DFT results

| formula | symmetry | case | experiment | method | remark | result |
|---|---|---|---|---|---|---|
| C4H7I2NSe2 | #9 | keeping the C4H7I2NS2 lattice | - | DD-r2SCANH+SOC | - | computed smallest direct gap 3.699 eV |
| Fe6BGe2 | P-62m | - | - | PBEsol+SOC | - | density of states within about 0.2 eV of the Fermi level 0.552 states/eV per atom; largest spin moment on one atom 2.249 μB; largest orbital moment on one atom, in size 0.055 μB |
| Ge7S2SeTe4 | #160 | - | - | r²SCAN | - | computed band gap 0.3 eV |
| LiSn2Cl5 | #1 | +1% biaxial strain parallel to (001) | - | GGA-PBEsol | - | volume 27 Å³/atom |
| Mg2HgZn2Te5 | #119 | - | - | PET-OMat-S+D3(BJ) (machine-learned potential) | - | bulk modulus 42 GPa |
| C6H9FO4 | #19 | under an applied pressure of 4 GPa | - | PET-MAD-S 1.6+D3(BJ) (machine-learned potential) | - | lowest optical phonon at the zone centre (negative if imaginary) 58.70 cm⁻¹ |
| Hg3Sn2S2Te3 | #160 | - | - | MVS | - | density of states within about 0.2 eV of the Fermi level 0.272 states/eV per atom |
| FeAs3O7 | #20 | - | - | rMS-RPBEl | not the ground state; doubtful | formation energy -0.8 eV/atom |
| ordered Sc0.75Al0.25N | #12 | - | - | rev-vdW-DF2 | doubtful: it includes the strain energy of another functional's geometry | energy relative to the P21/m order 12.81 meV/atom |
| CsKZn2Sb2 | P-3m1 | - | - | PBEsol+D3 | - | formation energy -0.4 eV/atom |
| Be8ZrTa3 | #69 | - | - | HISS | - | computed band gap 0.0 eV |
| MgCdBe2Se4 | #156 | - | - | WC | - | computed band gap 1.5 eV |
| IrRh6Zn | #123 | - | - | HSE06 | - | shear modulus (Hill average) 151.2 GPa; Young's modulus (Hill average) 382.3 GPa; elastic constant C11 440.5 GPa; elastic constant C12 188.3 GPa; elastic constant C13 191.9 GPa; elastic constant C33 405.5 GPa |
| PtAgCuAl | Pmmm | +1.5% shear strain between [010] and [100] | - | WC | - | density of states within about 0.2 eV of the Fermi level 0.377 states/eV per atom; mean Fermi velocity 6.989 10⁵ m/s |
| NiPtIr12 | #2 | - | - | PET-OMat-S (machine-learned potential) | without LO-TO splitting | highest zone-center phonon 198 cm-1 |
| Rb2ZnSnTe4 | #121 | -1.5% strain along [001], no Poisson relaxation | - | HSE06 | - | electron effective mass 0.34 m_e |
| In2Au4BiSb | #38 | ε_[010] = +0.8%, uniaxial | - | GGA-PBEsol | doubtful | energy relative to the unstrained cell 0.262 meV/atom |
| Hf2ZrTiN4 | C2/m | -1% uniaxial strain along [100] | - | r²SCAN | - | volume 11 Å³/atom |
| CrPt2Cd | #123 | keeping the CrPt2Ag lattice | - | SevenNet-l3i5 (machine-learned potential) | - | bulk modulus 253 GPa |
| Cd3N | #187 | - | - | PBEsol+SOC | - | density of states within about 0.2 eV of the Fermi level 0.544 states/eV per atom |
| CsRbLi2GeO4 | #2 | - | - | r²SCAN | - | electron effective mass 0.43 m_e |
| Mg2Si | #225 | - | highest zone-centre phonon = 266.9 cm⁻¹ (300 K, infrared-active TO mode) | LDA | without LO-TO splitting | highest zone-center phonon 288 cm-1 |
| C40 TaSi2 | P6422 | - | formation enthalpy = -28 kcal/mol, or -0.405 eV/atom (298 K) | GGA-PBEsol | - | formation energy -0.6 eV/atom |
| TaMo3Ru10Co2 | #139 | under an applied pressure of 10 GPa | - | N12 | - | volume 13 Å³/atom |